Computed values

Crystal & Symmetry & System & Method & Remark & Result & measured \\
\hline
GaAs, doped with 10^16.4 cm⁻³ Zn, grown at 600 °C with anion share 0.38 and 10^−1 bar of hydrogen, annealed at 400 °C & - & - & VASP (PBEsol) & an upper limit & log₁₀(compensating charge density/cm⁻³) 12 & - \\
PtPb & P6/mmm & - & r2SCAN & - & formation energy -0.1 eV/atom & PtPb (P63/mmc): formation enthalpy = -69.39 kJ/mol (high-temperature direct synthesis calorimetry) \\
Ca$_{6}$GaSbO$_{2}$ & Fm$\bar{3}$m & - & r2SCAN & - & V/N 22 Å^3/atom & - \\
Ge in Si(001) (strain −1%, Δμ_Br = −0.9 eV) & - & - & VASP (PBE) & - & chemical potential for surface clearing -0.919 eV; chemical-potential margin to the nearest phase boundary 0.019 eV; E$_{seg}$ -0.454 eV & - \\
Ni$_{2}$Si(100) slab & Pnma & nonmagnetic calculation & r2SCAN & - & E$_{vac}$ − E$_{F}$ 4.8 eV & Ni2Si (Pnma): work function = 4.9 eV \\
Ta$_{6}$CN$_{2}$(21$\bar{3}$1) slab & P$\bar{3}$1m & - & r2SCAN & - & surface energy σ 3.0 J/m^2 & - \\
BaRe$_{2}$Si$_{2}$(001) slab & I4/mmm & - & r2SCAN & - & E$_{vac}$ − E$_{F}$ 1.1 eV & - \\
Ni3Sn-type ZrNi$_{3}$(0001) slab & - & nonmagnetic calculation & r2SCAN & - & surface energy σ 2.2 J/m^2 & - \\
Li3AlN2 & Ia-3 & - & r2SCAN & - & mass density 2.41 g cm⁻³; decomposition energy ΔE$_{d}$ (compound minus competing phases) -154 meV/atom; atomisation energy per atom 3.98 eV/atom & density = 2.33 g/cm³ (cubic, experimental) \\
CsRbSc2O4 & Pmma & - & r²SCAN+rVV10 & - & net magnetization 0.0 μ_B/atom & - \\
Li2SnS3 & Imm2 & - & derived from our DFT code (HSE06), and from the study of doping limits (r²SCAN+rVV10, against HSE06's band edges) & - & doping-limit window width 2.23 eV & - \\
1 µm of GeSi, doped to 1e15 cm⁻³ & - & - & PBEsol & - & formation energy relative to the binaries 14.4 meV/atom & - \\
TaS2 & P63mc & - & rev-vdW-DF2 & - & net magnetization 0.0 μ_B/atom & - \\
YPd$_{2}$P$_{2}$ & I4/mmm & - & r2SCAN & - & formation energy -1.0 eV/atom & - \\
Cs$_{2}$Mg$_{2}$(SO$_{4}$)$_{3}$ & P6$_{3}$ & - & r2SCAN & - & mass density 3.67 g cm⁻³; decomposition energy ΔE$_{d}$ (compound minus competing phases) 42 meV/atom; atomisation energy per atom 4.56 eV/atom & - \\
ScPS & Pnma & - & r2SCAN & - & mass density 3.51 g cm⁻³; decomposition energy ΔE$_{d}$ (compound minus competing phases) 83 meV/atom; atomisation energy per atom 4.97 eV/atom; D(E$_{F}$) 0.04 per eV per atom & - \\
MgTe with 17% ZnTe, doped with 10^15.8 cm⁻³ N, grown at 700 °C with anion share 0.7 and 10^0 bar of hydrogen, annealed at 600 °C & - & - & HSE (33% exact exchange) defect energies in mass action & - & log10 hole carrier concentration (cm-3) 15.66 & - \\
⅓ Cl + ⅓ F + ⅓ H on diamond (111) at +1% strain & - & - & HSE06 & - & ionization potential (IP) 6.76 eV; electron affinity (E$_{vac}$ − E$_{C}$) 1.51 eV & - \\
H in Pd with 1000 ppm vacancies at 150 °C & - & - & PBE with harmonic transition-state theory and trapping & - & apparent diffusivity (log10 of the value in m²/s) -9.870 & - \\
Cu2Mg3S4 & R-3m & - & r2SCAN & - & V/N 16 Å^3/atom & - \\
GaN: the GaN(10−10) surface with 1 O and 3 H added, structure f11d33 & - & - & our DFT code (PBEsol) & - & ΔE vs. initial structure -0.66 eV & - \\
Si(BO$_{3}$)Cl & P2$_{1}$ & - & r²SCAN+rVV10 & - & V/N 16 Å^3/atom & - \\
SrHgSnS$_{4}$ & I$\bar{4}$ & - & r2SCAN & - & mass density 4.79 g cm⁻³; decomposition energy ΔE$_{d}$ (compound minus competing phases) 37 meV/atom; atomisation energy per atom 3.44 eV/atom & SrHgSnS4 (orthorhombic): density = 4.966 g/cm³ (calculated from X-ray cell) \\
ThNF & R$\bar{3}$m & - & an optimally tuned hybrid (PBE-based, with a spin-orbit correction) & - & calculated E$_{g}$^dir − E$_{g}$ (optimally tuned hybrid) 0.00 eV & - \\
CdSb$_{2}$O$_{6}$(0001) slab & P$\bar{3}$1m & - & r²SCAN+rVV10 & - & ionisation energy 7.4 eV & - \\
NaLuO2 & Fd-3m & - & r2SCAN & - & V/N 13 Å^3/atom & - \\
CdUO$_{4}$ & R$\bar{3}$m & element: O, temperature: 1200, vacancies: 2 & PET-OMat corrected by r²SCAN, by classical dynamics & - & log₁₀ of the 1200 K O ionic conductivity σ (O vacancy fraction 2%, may be an upper limit) 0.01 log₁₀ of S/cm & - \\
WC/HfO$_{2}$/SiO$_{2}$ (t_HfO$_{2}$ = 2.8 nm, t_SiO$_{2}$ = 0.4 nm, 1 Zr at cap plane, 1 N at O plane, 2 Pt at contact plane) & - & - & our DFT code (LDA) & - & threshold gate voltage 0.202 V; log10 of the gate leakage current density -6.21 A/cm²; areal carrier density in the channel 8.35 10¹²/cm²; effective work function 4.41 eV; work of separation W$_{sep}$ 5.08 J/m^2 & - \\
PbCdF$_{4}$ & P2/c & - & r2SCAN & - & formation energy -2.5 eV/atom & - \\
SrInSiH & P-3m1 & (10-12) surface & r²SCAN+rVV10 & - & surface energy σ 0.8 J/m^2 & - \\
TlAlF$_{4}$ & P4/mmm & - & r2SCAN & - & V/N 14 Å^3/atom & volume = 14.23 Å³/atom (diffraction) \\
MoSe2, doped with 10^20.55 cm⁻³ Nb, grown at 900 °C with anion share 0.7 & - & - & our DFT code (r²SCAN) & an upper limit & log₁₀(compensating charge density/cm⁻³) 12 & - \\